r2SCAN gives LiIn$_{2}$ (#63) a volume per atom of 23 Å³/atom.

r2SCAN predicts that LiTc$_{2}$Rh$_{3}$ (#38) (non-spin-polarized) has a volume per atom of 14 Å³/atom.

Experimentally, TeOF2 (P21) has a volume of 15.07 Å³/atom (diffraction). r2SCAN predicts that TeOF$_{2}$ (#4) has a volume per atom of 15 Å³/atom.

r2SCAN+rVV10 predicts that TiSi$_{2}$O$_{6}$ (#15) has a volume per atom of 13 Å³/atom.

r2SCAN predicts that Li$_{2}$Hg$_{2}$GeTe$_{5}$ (#1) has a volume per atom of 32 Å³/atom.

r2SCAN predicts that TaNiH (#36) has a volume per atom of 10 Å³/atom.

r2SCAN+rVV10 predicts that RbTlI$_{2}$ (#123) has a volume per atom of 39 Å³/atom.

Experimentally, Sr2CuO2Cl (P3121) has a volume of 21.34 Å³/atom (diffraction). r2SCAN predicts that Sr2CuO2Cl (R-3m) has a volume per atom of 21 Å³/atom.

r2SCAN+rVV10 predicts that LiSm$_{3}$SiS$_{7}$ (#173) has a volume per atom of 21 Å³/atom.

r2SCAN predicts that β-Li$_{2}$SnO$_{3}$ has a volume per atom of 10 Å³/atom.

Measurements on PbSeO3 (P21/m) find a volume of 16.00 Å³/atom (diffraction). r2SCAN predicts that PbSeO3 (P21/m) has a volume per atom of 16 Å³/atom.

r2SCAN gives Y2MnH6 (Fm-3m) a volume per atom of 9 Å³/atom.

PBE predicts that Pt$_{3}$TlInSe$_{2}$ (#166) has a volume per atom of 24 Å³/atom.

r2SCAN+D4 gives Lu$_{2}$Se$_{2}$ClF (#11) a volume per atom of 24 Å³/atom.

r2SCAN predicts that NaSrP (#129) has a volume per atom of 26 Å³/atom.

r2SCAN+rVV10 predicts that OsZn$_{2}$H$_{6}$ (#225) has a volume per atom of 8 Å³/atom.

In experiments on Sr3GaN3 (P63/m), the volume is 19.25 Å³/atom (235 K, diffraction). r2SCAN+rVV10 gives Sr$_{3}$GaN$_{3}$ (#176) a volume per atom of 19 Å³/atom.

r2SCAN predicts that AgYS$_{2}$ (#227) has a volume per atom of 22 Å³/atom.

r2SCAN+D4 gives Si$_{3}$OCl$_{4}$ (#11) a volume per atom of 26 Å³/atom.

HSE06 gives Li$_{4}$MgSeS$_{2}$ (#160) a volume per atom of 16 Å³/atom.

r2SCAN gives Ti$_{3}$RhN (#123) a volume per atom of 13 Å³/atom.

r2SCAN predicts that LuAuO$_{2}$ (#166) has a volume per atom of 16 Å³/atom.

Experimentally, HoPd2Si2 (I4/mmm) has a volume of 17.34 Å³/atom (diffraction). r2SCAN gives tetragonal HoPd2Si2 (#139) a volume per atom of 17 Å³/atom.

r2SCAN+rVV10 predicts that NbNBr2 (P4bm) has a volume per atom of 26 Å³/atom.

r2SCAN gives SrGeF6 (R-3) a volume per atom of 12 Å³/atom.

Experimentally, PbTe (Fm-3m) has a volume of 33.60 Å³/atom (diffraction). PBEsol gives rock-salt PbTe (#225) a volume per atom of 33 Å³/atom.

When UTiNb2O10 (Fddd) is measured, the volume is 13.14 Å³/atom (diffraction). r2SCAN gives UTiNb$_{2}$O$_{10}$ (#70) a volume per atom of 14 Å³/atom.

r2SCAN gives LiAlWO5 (Cc) a volume per atom of 12 Å³/atom.

r2SCAN predicts that BaCd2P2 (P-3m1) has a volume per atom of 26 Å³/atom.

r2SCAN gives CaThB$_{2}$N$_{2}$ (#38) a volume per atom of 13 Å³/atom.

r2SCAN gives GaAl4 (R-3m) a volume per atom of 16 Å³/atom.

r2SCAN gives LiPdCu$_{6}$ (#123) a volume per atom of 12 Å³/atom.